DFT results

| Compound | Symmetry | Case | Method | Remark | Result | experimental value |
|---|---|---|---|---|---|---|
| tetragonal Cs₂Cd₂SbBi | P4mm | - | DFT-HSE06 | - | E_f -0.4 eV per atom | - |
| tetragonal CoKF₃ | P4/mmm | - | DFT-r2SCAN | - | electronic DOS in a window of about ±0.4 eV centered on the Fermi energy 0.698 states/eV per atom; max. atomic spin moment ms 2.732 μB | ordered moment 3.33 μB (powder, for Co, neutron diffraction) |
| Ta3PdIr2 | P4/mmm | - | SOGGA11 | - | electronic DOS in a window of about ±0.2 eV centered on the Fermi energy 0.753 states/eV per atom | - |
| trigonal NiCs₂TeO₆ | P3̄m1 | P = 12 GPa | DFT-HSE06 | - | ΔV/V0 -20.27 % | - |
| Zn4SSe3 | Pmc21 | - | PET-MAD-S 1.6 (machine-learned potential) | - | E − E(Pmn21 ordering) 0.689 meV atom⁻¹ | - |
| Ti10Si6C | P-31m | - | PET-OMat-S (machine-learned potential) | - | Voigt–Reuss–Hill shear modulus 112.6 GPa; E_VRH 270.0 GPa; elastic stiffness coefficient c11 328.6 GPa; elastic stiffness coefficient c12 94.60 GPa; elastic stiffness coefficient c13 64.62 GPa; elastic stiffness coefficient c33 255.2 GPa | - |
| rhombohedral Ga₄Zn₅Cd | R3̄m | - | HSE12s | - | theoretical VBM–CBM gap 0.0 eV | - |
| trigonal Ga₂Nb₄GeC | P3̄m1 | - | DFT-r2SCAN | - | ρ_calc 7.829 g/cm3; mean nearest-neighbor separation 2.559 Å; cell parameter a 3.050 Å; lattice parameter c 15.68 Å; mean distance between the Nb site and its first-shell neighbors 2.773 Å | - |
| rhombohedral TiCr₂NiSe₆ | R3 | - | PET-OMat-S (machine-learned potential) | - | elastic stiffness coefficient c44 44.27 GPa; νH 0.306; vL (polycrystal) 4.436 km/s; polycrystalline transverse sound velocity 2.343 km/s; Debye temperature ΘD from the average sound velocity 289.4 K | - |
| triclinic C₂H₇N₃O₂ | P1̄ | - | HSE06+D3 | - | volume per atom 8 Å³/atom | volume 7.98 Å³/atom (293 K, diffraction) |
| monoclinic ZrHg₃Se₂Br₆ | P2₁/c | - | DFT-r2SCAN | - | mh* (harmonic average over directions) 2.010 m_e | - |
| cubic Sc₂CaO₄ | Fd3̄m | - | DFT-PBEsol | - | lowest optical phonon frequency at Γ (imaginary shown as negative) 152.4 cm⁻¹; one-third of the trace of the high-frequency dielectric tensor 4.114; polarization-averaged long-wavelength refractive index 2.028; birefringence (ne − no) 0.000 | - |
| hexagonal VMo₂N | P6₃/mmc | - | DFT-r2SCAN | - | electronic DOS in a window of about ±0.2 eV centered on the Fermi energy 0.761 states/eV per atom | - |
| hexagonal ZrTi₄C₂Se | P6̄m2 | - | PET-MAD-S 1.6 (machine-learned potential) | - | volume per atom 15 Å³/atom | - |
| orthorhombic ReRb₃O₄ | Imm2 | same cell size and shape as Cs₃ReO₄ | DFT-r2SCAN | - | mh* (harmonic average over directions) 3.521 m_e | - |
| PtGeO | Pca21 | - | MACE-MPA-0 (machine-learned potential) | - | E_f -0.8 eV per atom | - |
| monoclinic Ga₄SbAs₃ | Cm | - | DFT-PBEsol | - | volume per atom 24 Å³/atom | - |
| orthorhombic ZnTe | Pnma | P = 0.5 GPa | DFT-r2SCAN | - | mh* (harmonic average over directions) 0.321 m_e | ZnTe (zincblende, F-43m) at ambient pressure: hole mass 0.68 m_e (300 K) |
| hexagonal Al₄SiC₄ | - | -3% (0001) biaxial strain | DFT-r2SCAN | - | theoretical direct band gap 2.122 eV | unstrained Al4SiC4 (hexagonal wurtzite-type Al4SiC4, P63mc): smallest direct gap 3.2 eV (phase modulated spectroscopic ellipsometry) |
| orthorhombic In₅Zn | Cmmm | - | optB88-vdW | - | electronic DOS in a window of about ±0.2 eV centered on the Fermi energy 0.428 states/eV per atom | - |
| rhombohedral SnInPS₆ | R3 | - | DFT-r2SCAN | - | ρ_calc 4.038 g/cm3; mean nearest-neighbor separation 2.324 Å; cell parameter a 6.172 Å; lattice parameter c 17.09 Å; mean bond length between the In site and its 6 nearest neighbours 2.656 Å | - |
| orthorhombic ScHg₂RbTe₄ | I222 | shear strain of +2.25% between the [010] and [100] directions | HLE16 | - | mh* (harmonic average over directions) 2.408 m_e | - |
| Nb5Ag2 | I4/mmm | +2.4% biaxial strain in the (110) plane, other dimensions held | DFT-r2SCAN | - | mean nearest-neighbor separation 2.827 Å; minimum first-shell distance around Ag 2.846 Å; d_max from Ag to its first coordination shell 3.402 Å | - |
| rhombohedral PtAg₄ | R3̄m | - | DFT-r2SCAN | - | lowest optical phonon frequency at Γ (imaginary shown as negative) 37.35 cm⁻¹ | - |
| hexagonal YSiGe | P6₃/mmc | - | WC | doubtful | electronic DOS in a window of about ±0.2 eV centered on the Fermi energy 0.501 states/eV per atom | - |
| cubic Na₃TeF | Pm3̄m | - | LMBJ | - | me* 0.36 m_e | - |
| monoclinic BiSb₃Te₆ | C2/c | - | DFT-r2SCAN | - | electronic DOS in a window of about ±0.4 eV centered on the Fermi energy 0.567 states/eV per atom | - |
| monoclinic Al₂Bi₂Te₃S₃ | Pm | - | DFT (LDA) | - | theoretical VBM–CBM gap 0.5 eV | - |
| tetragonal Sr₂Cs₂PAs | P4mm | - | B1WC | - | volume per atom 39 Å³/atom | - |
| PtFeNi4 | Pmmm | - | MACE-MPA-0 (machine-learned potential) | - | E_f -0.1 eV per atom | - |
| orthorhombic AlNi₄La | Cmmm | - | DFT-r2SCAN | - | volume per atom 15 Å³/atom | - |
| monoclinic Ni₃Mn₇ | C2/m | - | SevenNet-l3i5 (machine-learned potential) | not the ground state | Voigt–Reuss–Hill shear modulus 78.50 GPa; E_VRH 196.8 GPa; νH 0.253; vL (polycrystal) 5.276 km/s; polycrystalline transverse sound velocity 3.033 km/s; Debye temperature ΘD from the average sound velocity 452.2 K | - |